Ti6BSi2 (No. 189) was studied in DFT-PBE, where its length of lattice vector a equals 6.788 Å, its c-axis lattice parameter equals 3.315 Å, its ρ_calc equals 4.446 g/cm^3 and its mean nearest-neighbor separation equals 2.503 Å. Measurements on Ti6BSi2 (P-62m) find a = 6.801, c = 3.338 Å (diffraction). Within DFT-HSE06, Sc2WN2O2 (No. 187) is found to have a calculated energy band gap of 0.00 eV.